| Crystal | Symmetry | Case | Theory | Remark | Result | experiment |
|---|---|---|---|---|---|---|
| GaIn₅N₆ | P3m1, no. 156 | -2.4% uniaxial strain along [0001] | GGA-PBEsol | - | computed electronic band gap 0.00 eV | - |
| arsenopyrite FeAsS | - | +2% biaxial strain in the (100) plane, other dimensions held | GGA-PBEsol | doubtful | electron band mass 2.96 m₀ | - |
| BaY₂Mn₂O₇ | I4/mmm, no. 139 | - | PBE+U | - | unit cell dimension a 3.938 Å; lattice constant c 19.99 Å | - |
| ice VIII (H2O) | I41/amd | +0.5% biaxial strain in the (001) plane | PBE+D3(BJ) | without LO-TO splitting | top zone-centre optical mode 3449 cm^-1 | unstrained H2O (I41/amd): highest zone-centre phonon = 3477 cm⁻¹ (powder, 100 K, Raman scattering) |
| Cs₂InAlCl₆ | Fm3̄m, no. 225 | - | DFT-LDA | - | incompressibility 29 GPa | - |
| AuSbS₂ | C2/m, no. 12 | at 2 GPa | PBE+D3(BJ) | doubtful | average vF 7.844 10⁵ m/s | - |
| Ga₆P₂AsSb₃ | P3m1, no. 156 | - | GGA-PBEsol | - | average volume per atom 24.7 Å³/atom | - |
| Zn₂PBr | - | 2D slab | r²SCAN+D3(BJ) | doubtful | electron affinity 3.67 eV | - |
| A7 Sb | - | -1% uniaxial strain along [11-20] | GGA-PBE | doubtful: the average over energy may be far from the value at the Fermi level itself, and can even change the other way | density of states N(E) averaged over approximately EF ± 0.2 eV 0.069 states/eV per atom | - |
| CuCrTiTe₄ | Ima2, no. 46 | - | MACE-MPA-0 (machine-learned potential) | doubtful | average volume per atom 26.2 Å³/atom | - |
| CdZnSSe | P3m1 | - | GGA-PBEsol | - | average volume per atom 23.5 Å³/atom | - |
| MgGeSn₂O₆ | R3, no. 146 | - | DFT-LDA | - | computed electronic band gap 1.82 eV | - |
| WAg | Cmmm, no. 65 | - | GGA-PBEsol | - | density of states N(E) averaged over approximately EF ± 0.2 eV 0.658 states/eV per atom; average vF 5.606 10⁵ m/s | - |
| Fe | Fm3̄m, no. 225 | - | PET-OMat-S (machine-learned potential) | - | incompressibility 108 GPa | Fe (α (bcc), Im-3m): bulk modulus = 167 GPa (300 K) |
| Pb₂Se₂VO₈Cl | P2₁, no. 4 | at 6 GPa | r2SCAN meta-GGA | - | unit cell dimension a 8.027 Å; cell parameter along the b axis 5.200 Å; lattice constant c 10.32 Å; density 6.486 g cm⁻³; mean nearest-neighbor separation 1.893 Å; shortest O–neighbor distance in the first coordination shell 1.645 Å | Pb2Se2VO8Cl (monoclinic) at ambient pressure: density = 5.926 g/cm³ (calculated from X-ray cell); Pb2Se2VO8Cl (P21): a = 8.333, b = 5.317, c = 10.71 Å (single crystal, 293 K, single-crystal X-ray diffraction, on the paper's own axes) |
| Ga₃SbN₄ | Cm, no. 8 | on the lattice of Ga3AlN4 | WC | - | directional harmonic mean hole mass ⟨1/mh*⟩⁻¹ 0.941 m₀ | - |
| tetragonal SiS₂ | - | - | GW (G0W0@PBE) | - | computed smallest direct gap 4.762 eV | - |
| Hg₂Sb₂Te₅ | P3̄m1, no. 164 | -2% biaxial strain in the (0001) plane | PBE+D3(BJ) | - | εzz (z normal to the (0001) plane) 2.778 % | - |
| KNaGeF₆ | F4̄3m, no. 216 | -1.5% biaxial strain in the (001) plane | HSE06@PBE | - | computed smallest direct gap 8.111 eV | - |
| MnCuCd₂ | P4/mmm, no. 123 | +2.4% biaxial strain in the (001) plane | GGA-PBE | - | density of states N(E) averaged over approximately EF ± 0.2 eV 0.643 states/eV per atom; spin polarisation near the Fermi level -53.78 %; largest local magnetic moment (spin contribution) 3.725 Bohr magnetons; average in-plane stress (σxx + σyy)/2 (tensile > 0) 0.486 GPa | - |
| MnCo | Amm2 | - | GGA-PBEsol | - | average volume per atom 10.1 Å³/atom | - |
| SiGe5N8 | Pm | -1.5% biaxial strain in the (001) plane | GGA-PBEsol | doubtful | directional harmonic mean hole mass ⟨1/mh*⟩⁻¹ 3.439 m₀ | - |
| Sr₄GeBr₄ | P4̄3m, no. 215 | - | PET-OMat-S (machine-learned potential) | - | Hill shear modulus 4.02 GPa; polycrystalline Young's modulus (Hill) 11.39 GPa; C11 30.80 GPa; C12 18.75 GPa; C44 3.05 GPa; ν (Hill average) 0.417 | - |
| Cu2O | Pn-3m | +0.75% uniaxial strain along [001] | PBE+D3(BJ) | - | elastic strain energy 0.042 meV/atom; applied uniaxial stress (σ > 0 for tension) 0.151 GPa | - |
| berlinite-type GaPO₄ | - | +1.2% biaxial strain in the (0001) plane | DFT-LDA | doubtful | directional harmonic mean hole mass ⟨1/mh*⟩⁻¹ 5.464 m₀ | - |
| ordered In₀.₅Ga₀.₅N | P3m1, no. 156 | +3% biaxial strain in the (0001) plane | MACE-MPA-0 (machine-learned potential) | - | elastic strain energy 17.58 meV/atom; average in-plane stress (σxx + σyy)/2 (tensile > 0) 6.523 GPa | - |
| CaMgOS | Pm, no. 6 | Pm order with 67% unlike pairs | BLYP | doubtful: the cells may differ in a second way, such as a distortion that only some of them made, so their differences needn't come from the stated change | total-energy difference E − E(ordered R3m) -39.10 meV/atom | - |
| ZnGeN2 | R3m | - | HSE06 hybrid DFT | - | computed electronic band gap 0.44 eV | ZnGeN2 (Pna21): band gap = 3.2 eV |
| wurtzite AlN | - | -0.5% biaxial strain in the (10-10) plane | GGA-PBEsol | - | directional harmonic mean hole mass ⟨1/mh*⟩⁻¹ 0.649 m₀ | - |
| CoAl | Pm3̄m, no. 221 | on the lattice of RuAl | GGA-PBE | - | elastic-constant Debye temperature TD 430.1 K | unstrained CoAl (Pm-3m): Debye temperature = 630 K (calorimetric, adiabatic low-temperature calorimetry) |
| CdPbO3 | R32 | - | WC | doubtful | density of states N(E) averaged over approximately EF ± 0.2 eV 0.063 states/eV per atom | - |
| LaAg₂ | P6/mmm, no. 191 | - | GGA-PBE | - | heat of formation -0.27 eV/atom | - |